Calculated properties

A (0001) slab of Cu₂Al₃ (approximately 10 Å thick, with Co on the outermost Al sites) was studied in DFT-PBEsol, where its mean distance to the closest neighbouring atom equals 2.366 Å, its thickness d from the bottommost to the topmost atom equals 8.124 Å and its nearest-neighbour distance from a substitution site to the rest of the slab equals 2.331 Å.
cubic sodium bismuthide(110) surface (16.1 Å thin film) was studied in DFT-PBEsol, where its E_surf equals 0.4 J m-2.
A neutral vacant Hf site (site 2 of 2) in Hf₃TiO₈ (C222, orthorhombic) (cell size N_atoms = 36) was studied in WC, where its computed largest energy gap near the Fermi level equals 2.394 eV and its computed highest occupied to lowest unoccupied eigenvalue gap equals 0.000 eV.
The (010) surface of Sb4Se3Te3 (C2/m) (8.3 Å film) was studied in DFT (LDA) (remark: doubtful: it includes the strain energy of another functional's geometry), where its E_surf equals 0.6 J m-2.
Within RPBE, SrMgO₂ (Pnma, orthorhombic) (remark: doubtful: it includes the strain energy of another functional's geometry) is found to have a formation energy from the elements of -2.5 eV/atom.
tetragonal lanthanum vanadate(100) surface (I4₁/amd, tetragonal) (7.5 Å thin film) was studied in WC, where its ionization energy equals 6.9 eV.
L12 PtFe₃(111) surface (4.3 Å thin film) was studied in MACE-MPA-0 (machine-learned potential), where its E_surf equals 1.8 J m-2.
Within DFT-PBEsol, ilmenite-type sodium niobate(101̄1) surface (R3̄, rhombohedral) (8.9 Å thin film) is found to have an ionization energy of 6.4 eV.
Within WC, CrReO4 (P-43m) is found to have a maximum atom-resolved spin moment of 3.724 μB. In the lab, CrReO4 (C2/m) shows an ordered moment of 1.91 μB (for Cr, 2 K, neutron powder diffraction).
Within DFT-PBE, the (11-20) surface of CoPtSi4 (R-3m) (7.8 Å film) is found to have a mean distance to the closest neighbouring atom of 2.349 Å, a slab thickness between the outermost nuclei of 6.097 Å and a closest atom–atom distance of 2.287 Å.
SnSiGe₂ (Cm, monoclinic) was studied in PET-OMAD-S (machine-learned potential), where its incompressibility equals 61 GPa.
Bi₂Sb₂SeSTe₄ (Cm, monoclinic) was studied in PBE+D3, where its formation energy from the elements equals -0.3 eV/atom.
The (100) surface of Mg3Zn2HgO6 (C2) (9.8 Å film) was studied in DFT-PBEsol, where its ionization energy equals 5.9 eV.
Within DFT-PBE, Mn substituting for Ni in RuCo₂Ni₂ (R3̄m, rhombohedral) (25% Mn-doped) is found to have a density of states within about 0.4 eV of the Fermi energy of 1.333 states/eV per atom, a spin polarization around the Fermi energy of -35.01 %, a net μ_spin per cell of 7.833 μB and a maximum atom-resolved spin moment of 1.778 μB.
The (111) surface of L12 AuCu3 (Pm-3m) (8.6 Å film) was studied in DFT-PBE, where its work function Φ equals 4.4 eV.
Within DFT-PBEsol, the (11-20) surface of Pb3Cd2SeTe4 (R-3m) (4.4 Å film) is found to have an ionization energy of 5.0 eV.
Within PET-OMat-S (machine-learned potential), YLuN2 (P4/mmm) is found to have a formation energy from the elements of -1.8 eV/atom.
Within PBE+D3(BJ), a neutral Pt vacancy (site 3 of 3) in Pt3SSe5 (P3m1) (36-atom cell) is found to have a density of states within about 0.4 eV of the Fermi energy of 0.344 states/eV per atom.
Within DFT-r2SCAN, a neutral vacant Cl site in CoCl₂ (cobalt chloride) (C2/m, monoclinic) (cell size N_atoms = 36) (remark: doubtful) is found to have a net μ_spin per cell of 0.333 μB and a maximum atom-resolved spin moment of 2.606 μB.
Within LAK, In₄GaAs₄Sb (R3m, rhombohedral) is found to have a computed energy gap of 0.5 eV.
TaNbCN(010) surface (Cm, monoclinic) (4.5 Å thin film) was studied in DFT (LDA) (remark: doubtful: it includes the strain energy of another functional's geometry), where its E_surf equals 3.4 J m-2.
NaLiCO₃ (lithium sodium carbonate) (C2/m, monoclinic) was studied in DFT-r2SCAN (remark: doubtful: it includes the strain energy of another functional's geometry), where its formation energy from the elements equals -1.9 eV/atom.
A-type scandium oxide(0001) surface (16.7 Å thin film) was studied in DFT-PBEsol, where its E_surf equals 0.6 J m-2.
Within DFT-PBEsol, the (010) surface plane of sinoite (disilicon dinitride oxide) (11.0 Å thin film) is found to have an ionization energy of 6.6 eV.